Computed values

When trigonal TiNbP2 (No. 164) is calculated with MACE-MPA-0 (machine-learned potential), the frequency of the lowest Γ-point optical mode (negative values denote imaginary frequencies) is 177.9 cm^-1.
We ran HSE on Ba2BiSbO6 (R-3) (+2% biaxial strain in the (0001) plane) and found that its calculated minimum direct band gap is 3.870 eV.
We ran HSE on rhombohedral MgSc2Se (No. 166) (remark: without LO-TO splitting) and found that its ω_max(Γ) is 275 cm^-1.
When tetragonal Ba2TaSnO6 (No. 123) (-1.5% strain applied along the [110] axis) is calculated with TM, the density of states within about 0.2 eV of the Fermi energy is 0.130 states/eV per atom, the elastic strain energy is 2.345 meV/atom and the stress along the uniaxial loading direction (positive for tension) is -3.222 GPa.
We ran GAM on Sn3GeO8 (Immm) (remark: doubtful) and found that its ε_∞ (isotropic average) is 4.290 and its mean long-wavelength refractive index is 2.071.
When trigonal SrMg2SbBi (No. 156) is calculated with PBEsol0, the calculated minimum direct band gap is 2.107 eV.
We ran r2SCAN+D3(BJ) on 3R-tantalum disulphide (No. 160) (-2% strain applied along the [0001] axis) and found that its cell volume per atom is 19.0 Å3/atom. Measurements on unstrained TaS2 (Fmm2) find a volume of 35.06 Å³/atom (diffraction).
When orthorhombic Hf2ZrTiN4 (No. 65) is calculated with HSE (remark: doubtful: it includes the strain energy of another functional's geometry), the enthalpy of formation is -1.87 eV atom⁻¹.
When CsHgBiBr3Cl3 (P1) is calculated with GGA-PBEsol (remark: doubtful: it relaxed to a cell whose proportions differ from the given one's by over 8%), the calculated band gap E_g is 2.71 eV.
We ran BEEF-vdW on TiRhCuSn (F-43m) and found that its cell volume per atom is 15.9 Å3/atom.
When hexagonal ScHf3Ta2 (No. 189) is calculated with GGA-PBEsol, the cell volume per atom is 20.4 Å3/atom.
We ran HSEsol on tetragonal Ba2ScO4 (No. 139) and found that its calculated band gap E_g is 0.00 eV.
We ran GGA-PBEsol on tetragonal Rh3Cu (No. 123) and found that its elastic constant C33 is 317.9 GPa, its elastic constant C44 is 163.8 GPa, its Poisson's ratio from the Hill-averaged bulk and shear moduli is 0.284, its v_L (polycrystal) is 5.965 km s⁻¹, its polycrystalline shear wave velocity is 3.278 km s⁻¹ and its Debye characteristic temperature from elastic data is 462.0 K.
When rhombohedral Ba3As2O8 (No. 166) is calculated with GGA-PBEsol (remark: without LO-TO splitting), the ω_max(Γ) is 812 cm^-1.
When SrPt5 (P6/mmm) (-1.2% biaxial strain in the (10-10) plane) is calculated with LDA, the density of states within about 0.2 eV of the Fermi energy is 0.611 states/eV per atom.
We ran r²SCAN on tetragonal NbNiGe (No. 129) and found that its basal-plane ρ_e-ph at 300 K is 51.11 micro-ohm cm, its ρ_c (phonon-limited, 300 K) is 19.74 micro-ohm cm, its λ_e-ph is 0.383 and its electron mean free path λ (300 K) is 4.006 nm.
We ran PET-MAD-S 1.6 (machine-learned potential) on L12 VRh3 (-1.2% strain applied along the [001] axis) and found that its frequency of the lowest Γ-point optical mode (negative values denote imaginary frequencies) is 147.1 cm^-1.
We ran DD-PBE0 on NbVO5 (Ama2) (+1.2% biaxial strain in the (001) plane) and found that its calculated minimum direct band gap is 4.613 eV.
When Sb4O7 (P-1) is calculated with LDA, the cell volume per atom is 13.9 Å3/atom.
When In2CN2O2 (P63/mmc) is calculated with GGA-PBEsol, the static relative permittivity is 19.9.
We ran r²SCAN on NaAcPb2Se2S2 (Imm2) and found that its avg. distance from Se to its 6 NNs is 3.075 Å.
When Na3In3Se2S4 (C2/m) is calculated with r²SCAN, the static relative permittivity is 14.0.
When tetragonal BaLa2O2 (No. 139) (same cell size and shape as BaY2O2) is calculated with HISS, the calculated band gap E_g is 0.00 eV.
We ran HSE12s+SOC on Ag2ZnIn2Se4S (Cm) and found that its calculated minimum direct band gap is 1.146 eV and its hole effective mass (harmonic mean over directions) is 0.313 m_0.
When PbZn4Se2Te3 (R3m) is calculated with PET-MAD-S 1.6+D3(BJ) (machine-learned potential), the cell volume per atom is 28.7 Å3/atom.
When rhombohedral Ga4AlAs3Sb2 (No. 160) (-2.4% equibiaxial strain in (10-10)) is calculated with HSE, the cell volume per atom is 24.4 Å3/atom.
We ran HSE on tetragonal In4AlAs5 (No. 82) (same cell size and shape as In4AlP5) and found that its calculated band gap E_g is 1.49 eV.
We ran RPA@r2SCAN on trigonal WAlN2 (No. 156) (remark: doubtful: it includes the strain energy of another functional's geometry) and found that its enthalpy of formation is -0.62 eV atom⁻¹.
When rhombohedral ZnGeSe3 (No. 148) is calculated with MACE-MPA-0 (machine-learned potential) (remark: without LO-TO splitting), the ω_max(Γ) is 220 cm^-1.
When rhombohedral In4AlPAs4 (No. 160) (-2% strain applied along the [11-20] axis) is calculated with HSE, the lattice constant c is 52.01 Å, the density ρ is 5.120 g cm⁻³, the mean nearest-neighbour (NN) spacing is 2.551 Å, the minimum first-shell coordination distance d_min of Al is 2.453 Å, the longest center-to-vertex distance in the Al coordination polyhedron is 2.549 Å and the mean strain normal to the load axis is 0.518 %.
We ran GGA-PBEsol on trigonal GaSiO3 (No. 162) and found that its bulk elastic modulus is 147 GPa.
We ran GFN1-xTB (tight binding) on orthorhombic Sn3SiGe4 (No. 38) (+1% equibiaxial strain in (100)) (remark: without LO-TO splitting) and found that its ω_max(Γ) is 357 cm^-1.